DFT results

Compound; Symmetry; System; observed; Theory; Result
francium gadolinium vanadium oxide (FrGdV₂O₇); R3m; -; -; r²SCAN; atomic volume 20.6 Å³/atom
ThCoAl2P; I4mm; -; -; r²SCAN; "shear elastic modulus 68 GPa; elastic modulus (E) 170 GPa"
ideal β-cristobalite BeF₂; -; -; BeF2 (P6222): volume 12.43 Å³/atom (diffraction); r²SCAN; atomic volume 15.1 Å³/atom
magnesium titanium vanadium nitride (MgTiV₂N₄); Pnnm; -; -; r²SCAN; atomic volume 8.9 Å³/atom
Rb₂TiTeS₂; Cmcm; -; -; HSE06 with spin-orbit coupling; calculated energy band gap 1.63 eV
BaP₂O₃N₂; Pmn2₁; -; -; r²SCAN; magnetization M 0.00 μ_B/atom
cobalt titanium niobium sulfide (CoTiNb₂S₆); P6₃22; -; -; r²SCAN; "minimum directional plasma frequency 1.17 eV; plasma frequency maximized over polarization directions 2.20 eV; root mean square Fermi velocity 2.44 10⁵ m/s; bulk resistivity times mean free path, ρ_0λ 34.2 10⁻¹⁶ Ω m²; ρ × λ (best axis) 26.4 10⁻¹⁶ Ω m²; resistivity times electron mean free path along the axis where the product is largest 84.3 10⁻¹⁶ Ω m²"
CsRbIn2F6; R3; -; -; HSE06; calculated lowest direct bandgap 4.43 eV
MgNbO₃F; Pc; -; -; r²SCAN; magnetization M 0.00 μ_B/atom
lutetium copper silicide (LuCuSi); P6₃/mmc; -; -; r²SCAN; atomic volume 17.5 Å³/atom
BaNi2TeO6; P-31m; -; -; r2SCAN+U; "ρ 5.11 g/cc; decomposition energy (negative if stable) 40 meV per atom"
Fe₂ClF₅; I4₁md; -; -; r2SCAN+U; "maximum local magnetic moment 4.04 Bohr magnetons; magnetic polarization J 0.00 T; E(lowest non-FM order) − E(FM) -94 meV per magnetic atom"
potassium lithium osmium oxide (KLiOs₂O₆); C2/m; -; -; r²SCAN; "ρ 6.21 g/cc; decomposition energy (negative if stable) 41 meV per atom; cohesive energy of the solid 5.03 eV atom⁻¹"
HoPt4Sb; F-43m; -; -; r²SCAN; "ρ 16.15 g/cc; decomposition energy (negative if stable) 197 meV per atom; DOS at E_F 0.37 per eV per atom"
bismuth cadmium selenide (Bi₂CdSe₄); R3̄m; -; -; HSE06; calculated energy band gap 0.97 eV
strontium platinum silicide (Sr₂Pt₄Si); I4̄; -; -; r²SCAN; atomic volume 23.3 Å³/atom
cesium yttrium zinc sulfide (CsYZnS₃); Cmcm; -; -; r²SCAN; "ρ 3.87 g/cc; decomposition energy (negative if stable) -23 meV per atom; cohesive energy of the solid 4.30 eV atom⁻¹"
potassium zinc phosphide (K₄ZnP₂); R3̄m; start: HSE06; -; G0W0@HSE06; "minimum direct energy gap E_g from HSE06-based G₀W₀ 2.39 eV; E_g^dir − E_g (HSE06+G0W0) 0.07 eV"
VCl2; Fd-3m; -; -; r2SCAN+U; magnetization M 0.00 μ_B/atom
Ba₈(O₂)₉; Fmmm; -; -; HSE06; calculated energy band gap 1.04 eV
cesium selenide (Cs₂Se₂); Immm; -; -; HSE06; calculated lowest direct bandgap 2.50 eV
Fe3F8; Cmmm; -; -; r2SCAN+U; calculated lowest direct bandgap 0.53 eV
hexagonal LiZnSb; P6₃mc; -; density 5.222 g/cm³ (GaGeLi type); r²SCAN; "ρ 5.31 g/cc; decomposition energy (negative if stable) -45 meV per atom; cohesive energy of the solid 2.32 eV atom⁻¹"
lanthanum lutetium oxide (LaLuO₃); R3c; -; -; a fit to the RPA's screening (on r2SCAN's bands); reciprocal screening length 1.42 Å⁻¹
Ba4Fe4O11; Amm2; -; -; r²SCAN; "maximum local magnetic moment 3.61 Bohr magnetons; magnetic polarization J 0.00 T; E(lowest non-FM order) − E(FM) -135 meV per magnetic atom"
MgCu4Sn-type LuMgNi₄; -; -; -; r²SCAN; magnetization M 0.00 μ_B/atom
K2NiF4-type Rb₂MgF₄; -; -; -; r2SCAN0; atomic volume 15.9 Å³/atom
Mg6Ni9Zn14; Fm-3m; -; -; the learned potential PET-OMATPES, at its own relaxed structure and not DFT's; "V_0 (MLIP-relaxed structure) 13.95 Å³/atom; E_f (MLIP energies, MLIP-relaxed geometries) -0.217 eV atom⁻¹; energy relative to competing phases from a machine-learning potential at its own optimized geometries 38 meV per atom"
Th₂CS₂; P3̄m1; -; -; r2SCAN+rVV10; atomic volume 24.9 Å³/atom
cesium lutetium sulfide (CsLuS₂); P6₃/mmc; -; -; PBE; "ρ 5.48 g/cc; decomposition energy (negative if stable) -107 meV per atom; cohesive energy of the solid 4.55 eV atom⁻¹"
Cr₂SbPSe₆; Pmn2₁; -; -; PBE; atomic volume 24.1 Å³/atom
lithium thallium beryllium fluoride (LiTlBeF₄); P6₃; -; -; HSE06; calculated energy band gap 6.50 eV